{"compound": "AlB2-type B2Ti", "space_group": "P6/mmm", "system": "(10-11) face, 10.1 Å film", "method": "DFT-PBEsol", "vacuum work function [eV]": 4.6, "lab value": "B2Ti (P6/mmm): work function 3.95 eV (Richardson constant A = 35 A/cm2/K2, thermionic emission)"}
{"compound": "YMnPdSi2", "system": "(100) film, about 8 Å thick, with Cu for the outermost Mn", "method": "DFT (LDA)", "vacuum work function [eV]": 4.2}
{"compound": "ordered Nb2CSi0.5Ge0.5", "space_group": "P-6m2", "system": "(11-20) face, 8.0 Å film", "method": "DFT-PBEsol", "vacuum work function [eV]": 4.0}
{"compound": "MnP-type IrSi", "system": "(0 1 0) face, 8.1 Å film", "method": "r2SCAN+SOC", "vacuum work function [eV]": 5.0, "lab value": "IrSi (Pnma): work function 5.08 eV (photoemission in UHV)"}